Compound; Space group; System; Functional; Cell volume per atom [Å^3/atom]; observed
Cu2MoO4; R-3; -; r2SCAN+U; 14.3; -
CsO5Sc3; Pmmm; NM calculation; r2SCAN+rVV10; 14.6; -
BaCa4Ru8Si8Sr; Amm2; -; DFT (r2SCAN); 20.0; -
AgCuPtSbSc3Sn2; P3m1; -; DFT (r2SCAN); 21.3; -
monoclinic Nd2O3; -; -; r2SCAN+U; 15.8; Nd2O3 (P321): volume 15.35 Å³/atom (diffraction)
La8Ru3Si12; P-6m2; -; DFT (r2SCAN); 22.5; -
BaPd; Cmcm; -; DFT (r2SCAN); 30.6; -
OSi3Ti3W2; P63/mcm; -; DFT (r2SCAN); 13.4; -
CuNZr2; P63/mmc; -; DFT (r2SCAN); 15.5; -
AuO6Y3; Cmmm; -; DFT (PBEsol); 14.1; -
BLaO3; R-3c; -; DFT (r2SCAN); 14.0; BLaO3 (Pnma): volume 12.39 Å³/atom (296 K, diffraction)
LaCu3Ni4O12; Im-3; -; DFT (r2SCAN); 9.4; -